Relaxed structures from a DFT study of Rh on Li's site in LiTaO3 (R3c)

They can include metastable forms and reference structures, such as a clean host or a free molecule. Learned potentials proposed many of the starting structures, and made any amorphous part.

A periodic cell (Li15O48RhTa16, charge +2), relaxed in DD-RSH-CAM with forces of up to 0.20 eV/Å left:
80
Lattice="5.1374 -8.8982 0 -5.1374 -8.8982 0 -5.1374 -2.9661 -9.201" pbc="T T T"
Li -7.664 -16.281 -9.19
Li -2.615 -16.3 -9.192
Li -5.12 -11.915 -9.194
Rh 0.004 -11.863 -8.865
Ta -5.138 -14.831 -8.481
Ta -7.619 -10.356 -8.512
Ta -2.635 -10.321 -8.511
Ta -5.158 -6.023 -8.513
O -4.241 -19.514 -7.577
O -1.524 -11.712 -7.574
O -4.501 -4.36 -7.578
O -4.108 -16.11 -7.519
O -6.761 -15.076 -7.523
O -1.619 -15.061 -7.518
O -4.539 -13.292 -7.527
O -6.694 -11.664 -7.513
O -4.176 -10.615 -7.507
O -7.103 -8.865 -7.511
O -1.957 -8.855 -7.524
O -4.127 -7.208 -7.505
Li -5.144 -17.761 -6.919
Li -7.671 -13.36 -6.923
Li -2.595 -13.375 -6.921
Li -5.136 -8.9 -6.807
Ta -2.578 -16.317 -6.167
Ta -5.128 -11.877 -6.166
Ta -2.562 -7.406 -6.166
Ta 0.002 -11.867 -6.06
O -3.605 -17.607 -5.222
O -3.174 -14.784 -5.209
O -6.148 -13.154 -5.201
O -0.979 -13.183 -5.184
O -3.495 -12.114 -5.22
O -5.728 -10.336 -5.23
O -0.645 -10.349 -5.191
O -3.586 -8.692 -5.224
O -6.087 -7.656 -5.224
O -0.942 -7.648 -5.203
O -3.165 -5.863 -5.227
O -3.501 -3.157 -5.186
Li -5.134 -14.831 -4.648
Li -2.62 -10.378 -4.589
Li -7.669 -10.339 -4.592
Li -5.111 -5.982 -4.592
Ta -2.574 -13.374 -3.868
Ta -5.138 -8.899 -3.884
Ta -0.019 -8.884 -3.868
Ta -2.547 -4.441 -3.867
O -1.634 -18.037 -2.94
O -1.567 -14.645 -2.882
O -4.203 -13.579 -2.905
O 0.957 -13.578 -2.91
O -1.964 -11.829 -2.914
O -4.109 -10.19 -2.936
O 1.01 -10.176 -2.906
O -1.625 -9.114 -2.886
O -4.528 -7.356 -2.943
O 0.617 -7.362 -2.907
O -1.549 -5.746 -2.902
O -1.941 -2.926 -2.89
Li -2.546 -16.343 -2.335
Li 0 -11.866 -2.271
Li -5.121 -11.834 -2.339
Li -2.603 -7.419 -2.341
Ta 0.039 -14.811 -1.603
Ta -2.565 -10.427 -1.605
Ta 2.534 -10.364 -1.604
Ta 0.002 -5.936 -1.625
O -0.939 -16.188 -0.601
O -0.592 -13.313 -0.619
O -3.601 -11.686 -0.633
O 1.562 -11.653 -0.612
O -0.959 -10.617 -0.614
O -3.272 -8.883 -0.602
O 1.962 -8.826 -0.639
O -1.006 -7.244 -0.619
O -3.486 -6.173 -0.634
O 1.639 -6.148 -0.617
O -0.627 -4.4 -0.623
O -0.92 -1.618 -0.598

A periodic cell (Li15O48RhTa16, charge +1, net moment 1 μB), relaxed in DD-RSH-CAM with forces of up to 0.12 eV/Å left:
80
Lattice="5.1374 -8.8982 0 -5.1374 -8.8982 0 -5.1374 -2.9661 -9.201" pbc="T T T"
Li -7.676 -16.312 -9.187
Li -2.59 -16.315 -9.192
Li -5.142 -11.89 -9.186
Rh -0.024 -11.868 -8.917
Ta -5.14 -14.83 -8.482
Ta -7.663 -10.37 -8.505
Ta -2.62 -10.378 -8.453
Ta -5.144 -5.996 -8.509
O -4.243 -19.488 -7.555
O -4.498 -4.379 -7.558
O -4.106 -16.107 -7.515
O -6.761 -15.072 -7.52
O -1.61 -15.048 -7.514
O -4.548 -13.29 -7.52
O -6.719 -11.664 -7.496
O -4.236 -10.592 -7.516
O -1.96 -8.857 -7.519
O -7.094 -8.848 -7.523
O -4.123 -7.215 -7.509
O -1.685 -11.669 -7.366
Li -5.139 -17.76 -6.91
Li -7.686 -13.356 -6.892
Li -2.621 -13.38 -6.871
Li -5.149 -8.897 -6.845
Ta -2.561 -16.319 -6.181
Ta -5.141 -11.865 -6.168
Ta -2.564 -7.418 -6.173
Ta -0.023 -11.87 -6.096
O -3.582 -17.605 -5.224
O -3.167 -14.777 -5.222
O -6.161 -13.153 -5.207
O -0.979 -13.188 -5.175
O -3.523 -12.11 -5.201
O -5.744 -10.334 -5.213
O -0.61 -10.34 -5.187
O -3.581 -8.701 -5.217
O -6.075 -7.653 -5.219
O -0.929 -7.643 -5.218
O -3.168 -5.88 -5.221
O -3.52 -3.179 -5.193
Li -5.132 -14.819 -4.626
Li -7.691 -10.365 -4.6
Li -2.585 -10.382 -4.598
Li -5.113 -5.968 -4.591
Ta -2.572 -13.369 -3.869
Ta -5.139 -8.902 -3.873
Ta 0 -8.875 -3.881
Ta -2.556 -4.453 -3.867
O -1.629 -18.029 -2.921
O -1.569 -14.647 -2.885
O -4.196 -13.567 -2.904
O 0.947 -13.584 -2.91
O -1.936 -11.827 -2.938
O -4.106 -10.189 -2.923
O 1.018 -10.175 -2.911
O -1.608 -9.128 -2.935
O -4.525 -7.364 -2.928
O 0.628 -7.356 -2.907
O -1.549 -5.743 -2.9
O -1.952 -2.926 -2.901
Li 0.004 -11.867 -2.29
Li -5.126 -11.847 -2.332
Li -2.576 -7.442 -2.305
Li 2.587 -7.427 -2.285
Ta 0.021 -14.821 -1.594
Ta -2.541 -10.418 -1.611
Ta 2.529 -10.374 -1.601
Ta 0.022 -5.937 -1.591
O -3.037 -8.83 -0.682
O -1.002 -16.153 -0.62
O -0.599 -13.318 -0.61
O -3.58 -11.665 -0.619
O 1.568 -11.671 -0.612
O -0.918 -10.64 -0.635
O 1.959 -8.847 -0.608
O -0.98 -7.201 -0.583
O -3.5 -6.165 -0.621
O 1.635 -6.152 -0.599
O -0.612 -4.387 -0.625
O -0.939 -1.668 -0.618

A periodic cell (Li15O48RhTa16, net moment 2 μB), relaxed in DD-RSH-CAM with forces of up to 0.12 eV/Å left:
80
Lattice="5.1374 -8.8982 0 -5.1374 -8.8982 0 -5.1374 -2.9661 -9.201" pbc="T T T"
Li -5.148 -11.867 -9.19
Li -7.69 -7.404 -9.19
Li -2.563 -7.424 -9.193
Rh 0.015 -11.864 -8.985
Ta -5.139 -14.831 -8.493
Ta -7.709 -10.366 -8.486
Ta -2.591 -10.388 -8.482
Ta -5.122 -5.941 -8.483
O -4.105 -16.105 -7.52
O -6.759 -15.082 -7.524
O -1.604 -15.04 -7.51
O -4.545 -13.292 -7.53
O -6.718 -11.663 -7.505
O -4.228 -10.603 -7.531
O -1.948 -8.879 -7.512
O -7.069 -8.827 -7.537
O -4.112 -7.255 -7.528
O -4.159 -19.405 -7.41
O -1.654 -11.69 -7.415
O -4.446 -4.488 -7.413
Li -7.653 -13.374 -6.864
Li -2.611 -13.371 -6.865
Li -5.14 -8.897 -6.918
Li -0.003 -8.848 -6.86
Ta -2.553 -16.319 -6.192
Ta -5.146 -11.858 -6.188
Ta -2.573 -7.431 -6.189
Ta 0.002 -11.866 -6.145
O -3.569 -17.591 -5.216
O -3.168 -14.77 -5.238
O -6.165 -13.162 -5.236
O -1.003 -13.154 -5.187
O -3.528 -12.093 -5.217
O -5.752 -10.333 -5.219
O -0.611 -10.343 -5.191
O -3.58 -8.715 -5.214
O -0.93 -7.657 -5.233
O -6.071 -7.642 -5.215
O -3.169 -5.904 -5.219
O -3.515 -3.188 -5.182
Li -5.136 -14.832 -4.61
Li -7.704 -10.377 -4.613
Li -2.564 -10.386 -4.614
Li -5.13 -5.93 -4.628
Ta -2.586 -13.357 -3.888
Ta -5.139 -8.899 -3.876
Ta 0.001 -8.883 -3.887
Ta -2.559 -4.457 -3.886
O -1.627 -18.03 -2.919
O -1.561 -14.628 -2.929
O -4.2 -13.569 -2.913
O 0.941 -13.573 -2.93
O -1.948 -11.817 -2.937
O -4.12 -10.187 -2.914
O 1.015 -10.192 -2.927
O -1.615 -9.127 -2.938
O -4.525 -7.369 -2.92
O 0.624 -7.367 -2.918
O -1.557 -5.748 -2.909
O -1.957 -2.93 -2.937
Li -2.556 -16.3 -2.285
Li -0.002 -11.867 -2.317
Li -2.564 -7.434 -2.294
Li -0.02 -2.96 -2.283
Ta 0.009 -14.806 -1.609
Ta -2.545 -10.41 -1.613
Ta 2.541 -10.392 -1.609
Ta 0 -5.936 -1.574
O -1.104 -16.028 -0.677
O -3.038 -8.819 -0.687
O -0.974 -1.841 -0.678
O -0.606 -13.287 -0.633
O -3.568 -11.666 -0.608
O 1.545 -11.681 -0.628
O -0.927 -10.621 -0.63
O 1.965 -8.867 -0.612
O -0.995 -7.204 -0.59
O -3.523 -6.157 -0.607
O 1.609 -6.16 -0.595
O -0.596 -4.423 -0.597

A periodic cell (Li15O48RhTa16, charge -1, net moment 1 μB), relaxed in DD-RSH-CAM with forces of up to 0.24 eV/Å left:
80
Lattice="5.1374 -8.8982 0 -5.1374 -8.8982 0 -5.1374 -2.9661 -9.201" pbc="T T T"
Li -5.232 -11.88 -9.199
Li -2.557 -7.481 -9.171
Li -7.622 -7.319 -9.172
Ta -7.812 -10.356 -8.579
Ta -5.145 -14.868 -8.485
Ta -5.128 -5.9 -8.477
Ta -2.621 -10.416 -8.449
O -4.132 -16.117 -7.471
O -6.774 -15.074 -7.515
O -1.617 -15.069 -7.521
O -4.565 -13.303 -7.531
O -6.729 -11.618 -7.508
O -4.256 -10.587 -7.498
O -1.975 -8.878 -7.498
O -7.102 -8.85 -7.503
O -4.131 -7.224 -7.513
O -4.501 -4.421 -7.477
O -4.217 -19.439 -7.408
O -1.647 -11.67 -7.408
Li -2.607 -13.362 -6.853
Li -7.698 -13.316 -6.902
Li -5.166 -8.901 -6.936
Li -0.038 -8.881 -6.822
Ta -2.55 -16.373 -6.208
Ta -5.186 -11.871 -6.212
Ta -0.016 -11.862 -6.201
Ta -2.585 -7.425 -6.186
O -3.573 -17.616 -5.196
O -3.171 -14.805 -5.229
O -6.191 -13.169 -5.245
O -1.023 -13.167 -5.229
O -3.555 -12.12 -5.223
O -5.768 -10.352 -5.184
O -0.609 -10.346 -5.192
O -3.585 -8.732 -5.22
O -6.072 -7.661 -5.202
O -0.949 -7.662 -5.216
O -3.195 -5.915 -5.209
O -3.536 -3.212 -5.194
Li -2.568 -10.421 -4.659
Li 2.545 -10.415 -4.594
Li -0.019 -5.937 -4.58
Li -0.017 -14.817 -4.546
Ta -2.568 -13.421 -3.919
Ta -5.142 -8.928 -3.895
Ta 0.012 -8.905 -3.875
Ta -2.582 -4.455 -3.89
O -1.911 -11.858 -2.961
O -1.538 -5.749 -2.961
O -1.612 -18.019 -2.886
O -1.501 -14.632 -2.949
O -4.179 -13.592 -2.913
O 0.949 -13.618 -2.914
O -4.107 -10.222 -2.923
O 1.023 -10.203 -2.91
O -1.614 -9.156 -2.938
O -4.471 -7.404 -2.934
O 0.618 -7.38 -2.905
O -1.973 -2.928 -2.925
Li -2.467 -7.441 -2.419
Li -2.55 -16.269 -2.292
Li 0.025 -11.914 -2.292
Li -0.026 -3.001 -2.289
Ta -2.519 -10.511 -1.656
Ta 2.56 -10.387 -1.564
Ta -0.018 -5.922 -1.564
Ta 0.092 -14.89 -1.533
O -1.321 -15.963 -0.702
O -0.899 -10.696 -0.664
O -0.581 -13.354 -0.567
O -3.568 -11.7 -0.616
O 1.567 -11.685 -0.598
O -2.905 -8.947 -0.619
O 1.918 -8.888 -0.576
O -1.029 -7.205 -0.629
O -3.345 -5.914 -0.615
O -0.608 -4.375 -0.633
O -0.963 -1.77 -0.624
Rh -4.865 -8.336 -0.5
O 1.523 -6.138 -0.528

A periodic cell (Li15O48RhTa16, charge -2), relaxed in DD-RSH-CAM with forces of up to 0.20 eV/Å left:
80
Lattice="5.1374 -8.8982 0 -5.1374 -8.8982 0 -5.1374 -2.9661 -9.201" pbc="T T T"
Li -2.512 -7.516 -9.185
Li -7.615 -7.346 -9.159
Li -5.269 -11.88 -9.127
Ta -7.934 -10.375 -8.622
Ta -5.147 -14.895 -8.492
Ta -5.126 -5.892 -8.473
Ta -2.596 -10.432 -8.447
O -4.152 -16.118 -7.452
O -6.777 -15.082 -7.537
O -1.614 -15.058 -7.52
O -4.585 -13.307 -7.549
O -6.741 -11.616 -7.517
O -4.246 -10.587 -7.51
O -1.97 -8.875 -7.504
O -7.136 -8.836 -7.51
O -4.138 -7.213 -7.501
O -4.501 -4.412 -7.471
O -1.635 -11.667 -7.386
O -4.173 -19.395 -7.278
Li -7.687 -13.339 -6.872
Li -2.662 -13.352 -6.823
Li -5.186 -8.93 -6.829
Li -0.037 -8.87 -6.796
Ta -2.532 -16.409 -6.225
Ta -5.218 -11.837 -6.226
Ta -0.004 -11.845 -6.183
Ta -2.59 -7.432 -6.189
O -3.153 -5.877 -5.251
O -3.573 -17.608 -5.172
O -3.168 -14.807 -5.231
O -6.178 -13.151 -5.24
O -1.004 -13.172 -5.209
O -3.557 -12.138 -5.245
O -0.633 -10.352 -5.16
O -5.73 -10.319 -5.18
O -3.575 -8.722 -5.221
O -6.076 -7.69 -5.212
O -0.949 -7.661 -5.212
O -3.528 -3.202 -5.172
Li -2.637 -10.438 -4.656
Li -7.664 -10.384 -4.585
Li -5.123 -5.959 -4.571
Li -0.021 -5.923 -4.575
Ta -2.574 -13.444 -3.937
Ta 0.01 -8.914 -3.869
Ta -2.587 -4.44 -3.886
Ta -5.114 -8.871 -3.804
O -4.398 -7.21 -3.19
O -1.914 -11.87 -2.955
O -4.08 -10.24 -2.974
O -1.54 -5.745 -2.961
O -1.63 -18.001 -2.897
O -1.519 -14.648 -2.936
O -4.183 -13.599 -2.914
O 0.974 -13.563 -2.896
O 1.018 -10.204 -2.891
O -1.614 -9.146 -2.923
O 0.609 -7.387 -2.893
O -1.944 -2.909 -2.931
Li -2.436 -7.419 -2.466
Li -0.021 -3.014 -2.306
Li 0.001 -11.975 -2.247
Li 2.557 -7.357 -2.246
Ta -2.51 -10.528 -1.663
Ta 0.114 -14.947 -1.582
Ta 2.553 -10.399 -1.563
Ta -0.035 -5.936 -1.545
O -1.313 -15.992 -0.697
O -0.9 -10.702 -0.681
O -0.562 -13.374 -0.577
O -3.566 -11.708 -0.622
O 1.588 -11.693 -0.59
O -2.962 -8.97 -0.626
O 1.923 -8.903 -0.566
Rh -4.895 -8.367 -0.648
O -1.068 -7.209 -0.637
O -3.343 -5.886 -0.607
O -0.607 -4.38 -0.622
O -0.949 -1.764 -0.637
O 1.525 -6.155 -0.538

A periodic cell (Li15O48RhTa16), relaxed in DD-RSH-CAM with forces of up to 0.19 eV/Å left:
80
Lattice="5.1374 -8.8982 0 -5.1374 -8.8982 0 -5.1374 -2.9661 -9.201" pbc="T T T"
Li -7.666 -7.37 -9.178
Li -2.59 -7.417 -9.178
Rh -0.006 -11.99 -8.894
Ta -5.135 -14.835 -8.5
Ta -7.686 -10.366 -8.535
Ta -2.557 -10.384 -8.524
Ta -5.081 -5.805 -8.418
O -4.25 -19.54 -7.574
O -4.111 -16.109 -7.532
O -6.741 -15.089 -7.516
O -1.604 -15.036 -7.519
O -4.548 -13.292 -7.534
O -1.569 -11.78 -7.546
O -6.723 -11.653 -7.518
O -4.191 -10.621 -7.54
O -7.119 -8.858 -7.535
O -1.924 -8.921 -7.499
O -4.082 -7.267 -7.536
Li -5.128 -8.885 -6.952
O -4.371 -4.732 -7.018
Li -2.619 -13.372 -6.887
Li -0.004 -8.896 -6.866
Li -7.574 -13.394 -6.826
Ta -2.559 -16.301 -6.194
Ta 0.048 -11.934 -6.159
Ta -5.141 -11.84 -6.205
Ta -2.596 -7.436 -6.206
O -3.563 -17.594 -5.224
O -3.199 -14.769 -5.242
O -6.16 -13.148 -5.238
O -1.052 -13.119 -5.175
O -3.528 -12.078 -5.228
O -0.572 -10.379 -5.201
O -5.755 -10.322 -5.237
O -3.577 -8.731 -5.218
O -0.921 -7.695 -5.242
O -6.077 -7.63 -5.235
O -3.482 -3.141 -5.154
O -3.088 -5.954 -5.136
Li -5.117 -5.906 -4.699
Li -2.556 -19.236 -4.613
Li -2.54 -10.395 -4.641
Li -0.027 -5.959 -4.613
Ta -2.604 -13.35 -3.898
Ta -5.13 -8.898 -3.884
Ta -0.011 -8.875 -3.904
Ta -2.547 -4.428 -3.88
O -1.564 -14.61 -2.967
O 0.941 -13.538 -2.952
O -1.629 -18.02 -2.941
O -4.214 -13.571 -2.893
O -1.984 -11.818 -2.915
O -4.137 -10.187 -2.911
O 1.024 -10.189 -2.914
O -1.628 -9.126 -2.914
O -4.532 -7.357 -2.937
O 0.601 -7.371 -2.922
O -1.56 -5.722 -2.886
O -1.913 -2.926 -2.887
Li -2.576 -7.391 -2.358
Li -2.563 -16.287 -2.314
Li -0.012 -11.855 -2.331
Li -0.002 -2.957 -2.226
Ta 0.001 -14.782 -1.638
Ta -2.554 -10.405 -1.609
Ta 2.535 -10.372 -1.629
Ta -0.02 -5.882 -1.565
O -1.166 -15.921 -0.721
O -0.595 -13.241 -0.665
O -3.568 -11.666 -0.583
O 1.577 -11.652 -0.614
O -0.947 -10.582 -0.621
O -3.237 -8.89 -0.62
O 1.959 -8.852 -0.64
O -1.052 -7.239 -0.628
O -3.54 -6.164 -0.627
O 1.562 -6.166 -0.561
O -0.591 -4.401 -0.572
O -0.92 -1.721 -0.629
Li 0.021 -8.894 -0.001

A periodic cell (Li15O48RhTa16, charge +5, atomic moments summing to 2.8 μB), relaxed in r2SCAN with forces of up to 0.30 eV/Å left:
80
Lattice="5.1374 -8.8982 0 -5.1374 -8.8982 0 -5.1374 -2.9661 -9.201" pbc="T T T"
Li -7.622 -16.311 -9.179
Li -2.634 -16.267 -9.187
Li -5.166 -11.967 -9.184
Rh -0.003 -11.885 -8.904
Ta -5.143 -14.847 -8.465
Ta -7.558 -10.325 -8.499
Ta -2.715 -10.303 -8.497
Ta -5.157 -6.123 -8.503
O -4.256 -19.558 -7.588
O -1.503 -11.727 -7.585
O -4.525 -4.359 -7.59
O -4.111 -16.16 -7.524
O -6.796 -15.08 -7.526
O -1.643 -15.044 -7.518
O -4.516 -13.291 -7.532
O -6.72 -11.716 -7.515
O -4.232 -10.577 -7.482
O -7.036 -8.869 -7.487
O -1.918 -8.876 -7.526
O -4.152 -7.297 -7.488
Li -5.15 -17.779 -6.963
Li -7.673 -13.376 -6.965
Li -2.595 -13.392 -6.958
Li -5.14 -8.915 -6.709
Ta -2.594 -16.343 -6.166
Ta -5.122 -11.897 -6.165
Ta -2.571 -7.41 -6.166
Ta -0.004 -11.883 -5.997
O -3.614 -17.66 -5.223
O -3.23 -14.803 -5.198
O -0.965 -13.255 -5.175
O -6.133 -13.213 -5.193
O -3.472 -12.116 -5.214
O -5.754 -10.355 -5.223
O -0.711 -10.36 -5.179
O -3.584 -8.726 -5.218
O -6.085 -7.657 -5.216
O -0.926 -7.624 -5.191
O -3.2 -5.865 -5.222
O -3.472 -3.127 -5.173
Li -5.141 -14.847 -4.67
Li -2.662 -10.389 -4.681
Li -7.655 -10.324 -4.684
Li -5.103 -6.031 -4.684
Ta -2.592 -13.453 -3.9
Ta -5.144 -8.915 -3.879
Ta -0.071 -8.86 -3.902
Ta -2.493 -4.437 -3.9
O -1.666 -18.024 -2.933
O -1.586 -14.717 -2.86
O -4.218 -13.575 -2.897
O 0.947 -13.525 -2.899
O -1.901 -11.881 -2.907
O -4.127 -10.243 -2.927
O 0.945 -10.235 -2.901
O -1.668 -9.095 -2.861
O -4.497 -7.369 -2.931
O 0.634 -7.382 -2.9
O -1.569 -5.781 -2.894
O -1.891 -2.931 -2.865
Li -2.601 -16.358 -2.438
Li -5.107 -11.893 -2.429
Li -2.583 -7.392 -2.421
Li -0.003 -11.879 -2.228
Ta 0.09 -14.741 -1.697
Ta -2.528 -10.54 -1.701
Ta 2.425 -10.371 -1.699
Ta -0.004 -5.953 -1.645
O -0.849 -16.349 -0.558
O -0.613 -13.339 -0.612
O -3.625 -11.689 -0.609
O 1.565 -11.675 -0.609
O -0.968 -10.621 -0.607
O -3.452 -8.912 -0.564
O 1.984 -8.834 -0.616
O -1.004 -7.305 -0.632
O -3.495 -6.216 -0.611
O 1.661 -6.135 -0.624
O -0.679 -4.406 -0.635
O -0.851 -1.488 -0.561

A periodic cell (Li15O48RhTa16, charge +4, atomic moments summing to 1.9 μB), relaxed in r2SCAN with forces of up to 0.18 eV/Å left:
80
Lattice="5.1374 -8.8982 0 -5.1374 -8.8982 0 -5.1374 -2.9661 -9.201" pbc="T T T"
Li -2.617 -16.288 -9.169
Li -5.11 -11.95 -9.163
Rh -0.023 -11.877 -8.894
Ta -5.135 -14.839 -8.466
Ta -7.558 -10.362 -8.528
Ta -2.684 -10.289 -8.515
Ta -5.131 -6.101 -8.493
O -4.263 -19.571 -7.61
O -1.501 -11.717 -7.583
O -4.497 -4.355 -7.584
O -4.12 -16.151 -7.51
O -6.79 -15.063 -7.525
O -1.633 -15.036 -7.528
O -4.504 -13.287 -7.526
O -6.699 -11.706 -7.5
O -4.208 -10.582 -7.496
O -7.067 -8.877 -7.498
O -1.909 -8.861 -7.52
O -4.147 -7.295 -7.478
Li -5.135 -17.779 -6.968
Li -7.664 -13.362 -6.956
Li -2.603 -13.397 -6.918
Li -5.151 -8.928 -6.726
Ta -2.58 -16.328 -6.164
Ta -5.11 -11.892 -6.158
Ta -2.557 -7.409 -6.156
Ta 0.007 -11.89 -6.001
O -3.595 -17.651 -5.216
O -3.2 -14.787 -5.204
O -6.122 -13.191 -5.178
O -0.95 -13.242 -5.156
O -3.456 -12.102 -5.221
O -0.684 -10.35 -5.192
O -5.74 -10.335 -5.231
O -3.562 -8.72 -5.204
O -6.067 -7.647 -5.223
O -0.911 -7.606 -5.19
O -3.19 -5.857 -5.223
O -3.461 -3.119 -5.173
Li -5.109 -14.817 -4.674
Li -7.637 -10.321 -4.684
Li -2.633 -10.392 -4.592
Li -5.094 -6.02 -4.605
Ta -2.566 -13.403 -3.871
Ta -5.136 -8.909 -3.869
Ta -0.056 -8.85 -3.903
Ta -2.513 -4.44 -3.879
O -1.667 -18.025 -2.943
O -1.582 -14.688 -2.851
O -4.224 -13.571 -2.913
O 0.947 -13.532 -2.904
O -1.941 -11.838 -2.895
O -4.133 -10.227 -2.919
O 0.944 -10.234 -2.895
O -1.652 -9.097 -2.882
O -4.504 -7.351 -2.938
O 0.653 -7.379 -2.895
O -1.575 -5.786 -2.884
O -1.889 -2.931 -2.852
Li -2.559 -16.345 -2.39
Li -5.088 -11.876 -2.417
Li -2.615 -7.435 -2.338
Li -0.056 -11.886 -2.231
Ta 0.092 -14.768 -1.651
Ta 2.424 -10.366 -1.701
Ta 0 -5.937 -1.653
Ta -2.562 -10.447 -1.622
O -0.868 -16.28 -0.566
O -0.609 -13.315 -0.618
O -3.613 -11.696 -0.61
O 1.591 -11.669 -0.593
O -0.95 -10.606 -0.609
O -3.352 -8.869 -0.601
O 1.976 -8.834 -0.624
O -0.97 -7.297 -0.622
O -3.474 -6.161 -0.608
O 1.666 -6.113 -0.622
O -0.661 -4.398 -0.624
O -0.841 -1.459 -0.565
Li -2.484 -13.313 -0.008
